Calculated properties

GeSi5N8 (space group Pm) (+1.6% uniaxial strain along [100], other dimensions held) was studied in PBE, where its theoretical Eg^dir equals 3.917 eV.

Within PBE+D3(BJ), ordered In₀.₂₅Ga₀.₇₅S (space group P3m1) is found to have a theoretical Eg^dir of 1.209 eV.

Within vdW-DF-cx, ordered Mg₀.₄Zn₀.₆O (space group R3m) ((0001) in-plane biaxial strain of +1.6%) is found to have a theoretical Eg^dir of 1.244 eV. In the lab, Mg0.4Zn0.6O (alloy, wurtzite, P63mc) shows an optical gap of 4.35 eV (film, 298 K, approximate, excitonic absorption edge, barrier layers, optical transmittance).

Within r2SCAN, LaYAl₂O₆ (space group I-42m) (+1.6% [100] uniaxial strain) is found to have a theoretical Eg^dir of 4.251 eV.

defect chalcopyrite HgGa2Se4 (space group I-4) was studied in GW (G0W0@PBE), where its theoretical Eg^dir equals 1.797 eV. When it is measured, the smallest direct gap is 1.95 eV (thiogallate, 300 K, optical).

Sr₂NF (space group R-3m) was studied in PBE, where its theoretical Eg^dir equals 1.570 eV.

A 2D sheet of GeS was studied in HSE06@PBE, where its theoretical Eg^dir equals 2.460 eV.

Na2NiO2 (space group P21/m) was studied in PBEsol, where its theoretical Eg^dir equals 0.954 eV.

A sheet of In2TaNbP4Br4 was studied in HSE06@PBE, where its theoretical Eg^dir equals 0.767 eV.

Within PBE0@PBE, SrAs₂O₆ (space group P-31m) is found to have a theoretical Eg^dir of 6.674 eV.

Within HSE06@PBE, ordered Sn₀.₅Ge₀.₅O (space group Aem2) is found to have a theoretical Eg^dir of 2.944 eV.

Within PBEsol, ordered In₀.₅Al₁.₅O₃ (space group R3) ((0001) in-plane biaxial strain of -1.2%) is found to have a theoretical Eg^dir of 3.840 eV.

FeSi-type OsSi ((111) in-plane biaxial strain of -2%) was studied in B3LYP, where its theoretical Eg^dir equals 1.485 eV. Experiment gives unstrained OsSi (P213) a band gap of 0.34 eV (direct).

Within PBEsol+D3, β-GaSe (space group P6₃/mmc) is found to have a theoretical Eg^dir of 0.823 eV. As measured, it has a smallest direct gap of 1.97 eV (powder, diffuse reflectance).

Within GW (G0W0@PBEsol), Al2SeS (space group R3m) is found to have a theoretical Eg^dir of 3.355 eV.

Within PBE, ScAl₂N₃ (space group Cm) (+2.4% [100] uniaxial strain, lateral dimensions fixed) is found to have a theoretical Eg^dir of 3.454 eV.

Within PBE0@PBE, RbCaInP₂ (space group P-4m2) is found to have a theoretical Eg^dir of 2.312 eV.

Within HSEsol, Pb2ZrTiO6 (space group P4mm) (-3% biaxial strain in the (100) plane) is found to have a theoretical Eg^dir of 3.860 eV.

Within PBEsol, a 2D sheet of ZrTiSnSe₆ (both in-plane lattice constants changed by +1.2%) is found to have a theoretical Eg^dir of 0.560 eV.

Cd₃S₂Se (space group P3m1) was studied in GW (G0W0@PBE), where its theoretical Eg^dir equals 1.495 eV.

Li₄CaB₂O₆ (space group Pnnm) ((100) in-plane biaxial strain of +1.5%) was studied in HSE06@PBE, where its theoretical Eg^dir equals 6.362 eV.

Within B3LYP, InGaSeTe (space group R3m) ((0001) in-plane biaxial strain of -3%) (remark: doubtful: the step to a band edge, which was taken from another method's bands, may not hold here) is found to have a theoretical Eg^dir of 0.954 eV.

Cd₃SSe₂ (space group I-4m2) was studied in AM05, where its theoretical Eg^dir equals 0.654 eV.

Within LDA, ordered MoSe₁.₅Te₀.₅ (space group P3m1) is found to have a theoretical Eg^dir of 1.125 eV. When MoSe1.5Te0.5 (alloy, P63/mmc) is measured, the optical gap is 1.42 eV (1 layer, photoluminescence peak).